Calculated properties

Task: estimate the r2SCAN result for Nb at the Sb position in rhombohedral Sb2Te3 (1 in 14).
Answer: net spin moment of the cell 2 μB and largest spin moment on one atom 1.540 μB

Task: estimate the PBEsol result for a neutral Cr-on-Ni antisite in L12 CrNi3 (32-atom cell) (remark: doubtful).
Answer: density of states within about 0.4 eV of the Fermi level 1.233 states/eV per atom, spin polarisation near the Fermi level 56.63 %, net spin moment of the cell 13.71 μB and largest spin moment on one atom 1.887 μB

Task: estimate the PBEsol result for Pd at the Ta position in θ-TaN (5.56% Pd).
Answer: density of states within about 0.4 eV of the Fermi level 0.147 states/eV per atom

Q: What does LDA give for orthorhombic CrPdAs (Pnma)?
A: The net moment is 1.01 μB/atom.

Task: estimate the LDA result for tetragonal ordered Sr0.5Ca0.5MoO4 (I-4).
Answer: bulk modulus 90 GPa

Q: What does r2SCAN give for Cd at the Al position in 211 MAX phase V2AlC (1 in 8)?
A: The density of states within about 0.4 eV of the Fermi level is 0.554 states/eV per atom.

Q: What does CHGNet 0.3.0 (machine-learned potential) give for A15 Fe (Pm-3n)?
A: The volume is 11.7 Å³/atom.
Experiment gives Fe (Im-3m) a volume of 11.64 Å³/atom (10 K, diffraction).

Task: estimate the r2SCAN result for orthorhombic ordered KNi2Te0.5Se1.5 (Amm2).
Answer: density 5.325 g/cm³, mean distance to the nearest neighbour 2.579 Å, lattice constant a 5.725 Å, lattice constant b 5.736 Å, lattice constant c 12.87 Å and mean distance from Te to its 4 nearest neighbours 2.520 Å